DFT results

| Crystal | Symmetry | Case | measured | Method | Remark | Result |
|---|---|---|---|---|---|---|
| Mn2MoO5 | I4_1/amd | - | - | r2SCAN+U | - | calculated direct band gap 1.45 eV |
| GaOF | P41212 | - | - | r²SCAN | - | ρ 5.20 g cm⁻³; energy relative to competing phases 14 meV per atom; E_coh 4.62 eV per atom |
| CoCrI4 | Pc | - | - | r2SCAN+U+rVV10 | - | maximum spin polarization of the current over all directions 0.0 %; maximum altermagnetic spin splitting 0.00 eV; average altermagnetic spin splitting 0.000 eV; E(lowest non-altermagnetic order) − E(lowest altermagnetic order) -0.3 meV per magnetic atom |
| CoCs2O4Si | I-4 | - | CoCs2O4Si (Cmc21): volume = 18.46 Å³/atom (diffraction) | GGA-PBE | - | volume per atom 17.5 Å³ per atom |
| CaBe2Se3 | Cmc21 | - | - | r2SCAN+rVV10 | - | volume per atom 21.3 Å³ per atom |
| Ba2O6ReTi | Fm-3m | - | - | HSE | - | ρ 7.81 g cm⁻³ |
| GaHg3Na4 | R-3m | - | - | r²SCAN | - | total magnetic moment per atom 0.00 Bohr magnetons per atom |
| Ga3Mn2 | I4/mmm | - | - | r²SCAN | - | volume per atom 14.5 Å³ per atom |
| GaPt2SiU | I4mm | - | - | r²SCAN | - | formation energy -0.79 eV per atom |
| Lu2MnPt2 | Immm | - | - | r²SCAN | - | formation energy -1.06 eV per atom |
| Li4IrGa2 | I4/mcm | no spin | - | r²SCAN | - | formation energy -0.18 eV per atom |
| O5V2 | I4_1 | - | O5V2 (Pmmn): volume = 12.80 Å³/atom (292 K, diffraction) | r2SCAN+U | - | volume per atom 23.4 Å³ per atom |
| Cs2AgF6 | Cmcm | - | - | GGA-PBEsol | - | ρ 4.74 g cm⁻³ |
| Cl5MoTl3 | P2_1/m | - | - | r2SCAN+U+rVV10 | - | ρ 5.59 g cm⁻³; energy relative to competing phases 68 meV per atom |
| I3RbYb | Pnma | - | - | r²SCAN | - | total magnetic moment per atom 0.00 Bohr magnetons per atom |
| GeRhTe | P2_1/c | - | - | r²SCAN | - | formation energy -0.52 eV per atom |
| BClH5N | Cmc2_1 | - | - | r2SCAN+rVV10 | - | ρ 1.39 g cm⁻³; energy relative to competing phases 25 meV per atom; E_coh 3.56 eV per atom |
| EuOs2 | Fd-3m | - | - | r²SCAN | - | formation energy 0.05 eV per atom |
| Ir3Si4Sn3 | Im-3m | - | - | GGA-PBE | - | formation energy -0.34 eV per atom |
| KPV | P4/nmm | - | - | r²SCAN | - | ρ 2.38 g cm⁻³; energy relative to competing phases 35 meV per atom; E_coh 3.60 eV per atom; density of states at the Fermi level 0.14 per eV per atom |
| GeMnZn | P-62m | - | - | r²SCAN | the magnetic order is undecided | largest local moment 4.07 Bohr magnetons; μ_0M_s 0.36 T; abs((N_↑ − N_↓)/(N_↑ + N_↓)) at EF 27 %; energy by which FM order is favored over the best competing order -134 meV per magnetic atom |
| rock-salt PY | Fm-3m | - | volume = 22.57 Å³/atom (diffraction) | GGA-PBE | - | volume per atom 22.8 Å³ per atom |
| Fe10O17Rb4 | P1 | - | - | HSE | - | electronic band gap at the HSE06 level 2.89 eV |
| LiAlB4 | P6/mmm | - | - | GGA-PBE | - | bulk modulus 133 GPa |